GaAlAs2 [P-4m2, No. 115] ((001)-plane biaxial strain: -3%) was studied in DFT-PBEsol, where its lattice constant a equals 3.895 Å, its lattice constant c equals 11.63 Å, its density equals 4.639 g/cm³, its mean distance to the nearest neighbour equals 2.429 Å, its shortest distance from Al to its first shell of neighbours equals 2.433 Å and its longest distance from Al to its first shell of neighbours equals 2.435 Å.
When unstrained NaCuO (I4/mmm) is measured, the volume is 15.27 Å³/atom (diffraction). NaCuO [I4/mmm, No. 139] ((100)-plane biaxial strain: -1.5%) was studied in SevenNet-l3i5 (machine-learned potential), where its volume equals 15.2 Å³/atom.
Within DFT-PBEsol, an atomically thin sheet of In3AlGa2Se6 (remark: doubtful) is found to have an electron affinity of 4.39 eV.
CaScGaC2 [P-4m2] was studied in SevenNet-0 (machine-learned potential), where its volume equals 16.3 Å³/atom.
Ta2NbN3 [Cm, No. 8] was studied in DFT-PBEsol, where its volume equals 10.7 Å³/atom.
Pb2CO2 [I-4m2, No. 119] was studied in PBE+D3(BJ) (remark: doubtful: the cell is unstable against strain in DFT), where its elastic constant C11 equals 147.8 GPa, its elastic constant C12 equals 50.74 GPa, its elastic constant C13 equals 40.53 GPa, its elastic constant C33 equals 95.51 GPa and its elastic constant C44 equals -381.3 GPa.
Hf2ZrSnS8 [P2/m, No. 10] ((001)-plane biaxial strain: +3.6%) was studied in PBE+D3(BJ), where its energy relative to the unstrained cell equals 24.39 meV/atom and its mean in-plane stress, positive in tension equals 4.838 GPa.
Within EAM (force field), PtCu3 [Pm-3m] is found to have a lowest optical phonon at the zone centre (negative if imaginary) of 143.0 cm⁻¹.
Within DFT-PBEsol, ZrWSi4 [F222, No. 22] (using the TiWSi4 cell parameters) is found to have a mean distance to the nearest neighbour of 2.503 Å and a mean distance from the Zr site to its 14 nearest neighbours of 2.800 Å.
K4Li2AsP [Amm2, No. 38] (+3% (001) biaxial strain, out-of-plane dimension fixed) was studied in HSE06@PBE, where its computed smallest direct gap equals 1.439 eV.
TiTaGe2 [Pmm2] was studied in DFT-PBEsol, where its formation energy equals -0.37 eV/atom.
As measured, PbTiO3 (P4mm) has a volume of 12.63 Å³/atom (diffraction). tetragonal perovskite PTO was studied in PET-MAD-S 1.6 (machine-learned potential), where its volume equals 13.1 Å³/atom.
Within Stillinger-Weber (force field), Cd2SSe [R3m] (-1% biaxial strain in the (0001) plane) is found to have a volume of 25.8 Å³/atom.
VTaO4 [Cmmm, No. 65] ((100)-plane biaxial strain: +1%) was studied in DFT-PBE, where its lattice constant a equals 6.592 Å, its lattice constant b equals 6.809 Å, its lattice constant c equals 3.066 Å, its density equals 7.139 g/cm³, its mean distance to the nearest neighbour equals 2.006 Å and its shortest distance from V to its first shell of neighbours equals 2.011 Å.
Within mBJ, Sc2InGaO6 [P-3m1, No. 164] is found to have an electron effective mass of 0.41 m_e.
CaZn2P2 [P-3m1, No. 164] ((0001)-plane biaxial strain: -1%) was studied in DFT (LDA), where its computed band gap equals 0.66 eV.
NaBiO2 [P4mm] was studied in DFT (LDA) (remark: doubtful: it relaxed to a cell whose proportions differ from the given one's by over 8%), where its formation energy equals -1.28 eV/atom.
Within DFT (LDA), Ga4TeSe2S [P3m1, No. 156] (P3m1 ordering, 25% unlike pairs) (remark: doubtful: it includes the strain energy of another functional's geometry) is found to have an energy relative to the P3m1 order with 0% unlike pairs of 0.922 meV/atom.
NbFe3 [Fm-3m] (on the lattice of NbW3) was studied in DFT-PBEsol, where its density of states within about 0.2 eV of the Fermi level equals 0.928 states/eV per atom, its mean Fermi velocity equals 3.432 10⁵ m/s, its spin polarisation near the Fermi level equals -6.14 % and its largest spin moment on one atom equals 2.750 μB.
Within DFT-PBEsol, indium (In) [C2/m, No. 12] is found to have a density of states within about 0.4 eV of the Fermi level of 0.465 states/eV per atom.
Within DFT (LDA), CuAu-ordered Ga2PAs [P-4m2, No. 115] is found to have a hole mass (harmonic mean over directions) of 0.148 m_e.
Within DFT-PBE, V4Ni4Si7 [I4/mmm, No. 139] is found to have a largest spin moment on one atom of 0.330 μB.
Within DFT (r2SCAN), CdHgSeTe [P3m1, No. 156] (-3% (0001) biaxial strain, out-of-plane dimension fixed) is found to have an energy relative to the unstrained cell of 19.18 meV/atom and a mean in-plane stress, positive in tension of -3.377 GPa.
Within GW (G₀W₀@PBE), Mo2SSe2Te [P3m1, No. 156] is found to have a computed band gap of 0.85 eV.
Within DFT-PBE, Cd2Zn4S3Te3 [Cm] (+3% biaxial strain in the (001) plane, other dimensions held) (remark: doubtful) is found to have a hole mass (harmonic mean over directions) of 0.178 m_e.
lanthanum yttrium oxide (LaYO3) [P3m1, No. 156] was studied in MACE-MPA-0 (machine-learned potential), where its volume equals 15.3 Å³/atom.
Within DFT-PBE, NaBaZrBiO6 [F-43m, No. 216] (remark: doubtful) is found to have a computed band gap of 1.29 eV.
HfTiAg [I4mm, No. 107] ((100)-plane biaxial strain: +1%) was studied in DFT-PBEsol, where its lattice constant c equals 11.70 Å, its density equals 10.05 g/cm³, its mean distance to the nearest neighbour equals 2.861 Å, its shortest distance from Ag to its first shell of neighbours equals 2.839 Å, its longest distance from Ag to its first shell of neighbours equals 3.101 Å and its strain normal to the (100) plane equals -0.878 %.
Within DFT-PBE, LaYAl2O6 [Imm2, No. 44] is found to have a computed smallest direct gap of 4.185 eV.
Experiment gives CdS (F-43m) a volume of 24.81 Å³/atom (diffraction). rock-salt cadmium sulphide was studied in DFT-PBEsol, where its volume equals 19.7 Å³/atom.
Within DFT-PBEsol, Rh2CoPtAl4 [Cmmm] is found to have a volume of 13.0 Å³/atom.
Within MACE-MPA-0 (machine-learned potential), Eu2STe [P4/mmm, No. 123] (+2% [001] uniaxial strain) is found to have a volume of 31.0 Å³/atom.